How well do first-principles methods describe C6H20FeN14O8 (P-1)?

Volume. Experiment gives 9.62 Å³/atom (120 K, diffraction). Calculations give 9.06 Å³/atom with r2SCAN+rVV10.